Computed values

Calculations on intermetallic HfNb$_{3}$Ru$_{2}$ (No. 123) with r2SCAN yield a V/N of 17.2 A^3/atom. Calculations on Nb3N5 (Cmcm) with PBEsol yield a V/N of 12.7 A^3/atom. Calculations on Mg$_{3}$BN$_{3}$ (No. 123) (biaxial ε$_{∥}$ = -1.5%, (001) plane) with rMS-RPBEl yield a V/N of 10.7 A^3/atom. Measurements on unstrained Mg3BN3 (P63/mmc) find a volume of 12.46 Å³/atom (diffraction). With HISS, we obtain for MgAg$_{2}$GeSe$_{2}$Te$_{2}$ (No. 5) a V/N of 28.7 A^3/atom. Calculations on Na$_{2}$RbTeH (No. 123) with PBEsol yield a V/N of 26.2 A^3/atom. With PBEsol, we obtain for Bi$_{2}$OS$_{2}$ (No. 36) a V/N of 21.7 A^3/atom. With PBEsol, we obtain for intermetallic HfNb$_{5}$Pd$_{2}$ (No. 71) a V/N of 17.1 A^3/atom. Calculations on strontium gallium selenide (SrGa$_{4}$Se$_{7}$) (No. 15) with MACE-MPA-0+D3(BJ) (machine-learned potential) yield a V/N of 27.6 A^3/atom. Calculations on HgCu$_{2}$SiSTe$_{2}$Se (No. 8) with PET-OMat-S (machine-learned potential) yield a V/N of 25.1 A^3/atom. Calculations on lead tin telluride (PbSnTe$_{2}$) (No. 160) (uniaxial strain ε = -1.2% along [1$\bar{1}$00]) with r2SCAN yield a V/N of 35.2 A^3/atom. Calculations on ordered BaSe$_{0.5}$Te$_{0.5}$ (No. 160) with HSE06 yield a V/N of 39.8 A^3/atom. With PET-MAD-S 1.6 (machine-learned potential), we obtain for K$_{2}$SF$_{6}$ (No. 225) a V/N of 14.9 A^3/atom.